- InAlNSb [R3m], neutral vacancy on the antimony sublattice (V$_{Sb}$), 28-atom cell: LDA D(E) averaged from about 0.4 eV below to about 0.4 eV above E$_{F}$ 0.210 states/eV per atom
- SnSi$_{5}$(010) surface [Imm2], 17.8 Å film, hydrogen-capped: HSE06@PBE calculated E$_{g}$ (direct) 1.095 eV
- LaLu$_{5}$Sc$_{2}$O$_{12}$ [Cm]: PBE (remark: doubtful: it includes the strain energy of another functional's geometry) heat of formation -3.4 eV atom⁻¹
- Al$_{3}$GaAs$_{4}$ [P$\bar{4}$3m]: GW (G0W0 from PBE) calculated band gap E$_{g}$ 1.8 eV; vs observed: Ga0.25Al0.75As (alloy, F-43m): band gap 2.0 eV (300 K, indirect, Schottky barrier photoresponse)
- CdO [F-43m], (110) surface, 10.8 Å film: RPBE (remark: doubtful: it includes the strain energy of another functional's geometry) specific surface energy 0.6 J m-2; vs observed: CdO (Fm-3m): mean surface energy 0.5 J/m² (rough surface enthalpy from heat of dissolution of powder, heat of solution calorimetry)
- trilithium arsenide (Li$_{3}$As) [P6/mmm]: PBE calculated E$_{g}$ (direct) 1.195 eV
- molybdenum monocarbide (MoC) [F$\bar{4}$3m], (110) facet, 14.8 Å film: PBEsol D(E) averaged from about 0.2 eV below to about 0.2 eV above E$_{F}$ 0.603 states/eV per atom
- cerium oxytelluride (Ce$_{2}$O$_{2}$Te) [I4/mmm]: PBE+D3(BJ) volume 20 A^3/atom; vs observed: volume 21.57 Å³/atom (diffraction)
- LiB$_{2}$C$_{4}$ [Cmmm], neutral vacancy on the boron sublattice (V$_{B}$), 28-atom cell, from the pure elements: PET-OMAD-S (machine-learned potential) E$_{f}$ 4.2 eV
- Pd [Fm-3m], (001) surface, 9.7 Å film: MEAM (force field) specific surface energy 1.7 J m-2; vs observed: Pd (fcc, Fm-3m): mean surface energy 2.1 J/m²
- Ge$_{8}$S$_{2}$Se$_{3}$Te$_{3}$ [Pm], neutral vacancy on the germanium sublattice (V$_{Ge}$) (site 5 of 8), 32-atom cell, from the pure elements: rVV10 E$_{f}$ 1.0 eV
- marcasite-type FeSe2 [Pnnm], (100) surface, 4.7 Å film: PBE (remark: doubtful: it includes the strain energy of another functional's geometry) specific surface energy 1.8 J m-2
- Ga2SeS [R3m]: PBE+D3(BJ) volume 23 A^3/atom
- NiIr$_{3}$ [Pm$\bar{3}$m]: PBEsol volume 13 A^3/atom
- PtAuSn$_{8}$(010) surface [C222], 17.6 Å film: PBE (remark: doubtful) D(E) averaged from about 0.2 eV below to about 0.2 eV above E$_{F}$ 0.474 states/eV per atom
- ZnCdO$_{2}$, slab cut parallel to the (110) plane, about 9 Å thick ({100} on the underlying cubic axes): r2SCAN calculated E$_{g}$ (direct) 1.789 eV
- Si$_{4}$Ge$_{3}$Sn [P3m1], neutral vacancy on the germanium sublattice (V$_{Ge}$) (next to 4 Ge), 32-atom cell: PBE D(E) averaged from about 0.4 eV below to about 0.4 eV above E$_{F}$ 0.162 states/eV per atom
- strontium hydride bromide (SrHBr) [P4/nmm], neutral vacancy on the bromine sublattice (V$_{Br}$), 24-atom cell, from the pure elements: AM05 (remark: doubtful: it includes the strain energy of another functional's geometry) E$_{f}$ 4.4 eV
- Ba$_{7}$Ga$_{4}$As$_{9}$ [Pmmn]: PBEsol D(E) averaged from about 0.4 eV below to about 0.4 eV above E$_{F}$ 0.086 states/eV per atom
- In$_{2}$CS(11$\bar{2}$0) surface [P3m1], 3.8 Å film: PBEsol valence band maximum below the vacuum level 5.2 eV
- HfZnGa [P-62m]: PET-OMat-S (machine-learned potential) bulk modulus K 106 GPa
- In$_{2}$AlAs$_{2}$Sb [P3m1]: PET-OMAD-S (machine-learned potential) Hill shear modulus 24.16 GPa, Young's modulus E in the Hill approximation 62.67 GPa, elastic tensor component C$_{11}$ 85.45 GPa, elastic tensor component C$_{12}$ 34.57 GPa, elastic tensor component C$_{13}$ 30.79 GPa, elastic tensor component C$_{33}$ 101.2 GPa
- Ge$_{2}$SiN$_{4}$ [I$\bar{4}$2d], substitutional gallium impurity at the germanium site (Ga$_{Ge}$), 1 in 8: r2SCAN total magnetic moment per cell 0.999 μB, highest spin moment of any atom 0.109 μB
- InGaAsSb(11$\bar{2}$0) surface [R3m], 8.5 Å film: r2SCAN valence band maximum below the vacuum level 5.0 eV
- CaZnHf$_{2}$O$_{4}$F$_{4}$ [Cm]: PBE (remark: doubtful) hole effective mass (harmonic mean over directions) 3.624 m0
- molybdenum mononitride (MoN) [P6$_{3}$/mmc], substitutional tungsten impurity at the molybdenum site (W$_{Mo}$) (site 1 of 2), 25% W: PBEsol D(E) averaged from about 0.4 eV below to about 0.4 eV above E$_{F}$ 0.383 states/eV per atom
- Sr$_{2}$ScVO$_{6}$(100) surface [I4/m], 5.5 Å film: PBEsol valence band maximum below the vacuum level 5.7 eV
- WMoO$_{6}$ [Amm2], neutral fluorine in an interstitial position (F$_{i}$), 32-atom cell, from the pure elements: PW91 (remark: doubtful: it includes the strain energy of another functional's geometry) E$_{f}$ 1.9 eV
- SnSi$_{4}$Ge$_{5}$ [Cm], neutral tin-on-germanium antisite defect (Sn$_{Ge}$) (site 4 of 5), 30-atom cell, from the pure elements: LDA E$_{f}$ 0.3 eV
- InGaPAs(11$\bar{2}$0) surface [P3m1], 4.1 Å film: HSE06@PBE calculated E$_{g}$ (direct) 2.569 eV
- Ga2AlNAs2 [I-4m2], (100) surface, 3.8 Å film: PBE calculated E$_{g}$ (direct) 0.427 eV
- dibismuth triselenide (Bi$_{2}$Se$_{3}$), 2D slab: r2SCAN+rVV10 valence band maximum below the vacuum level 6.2 eV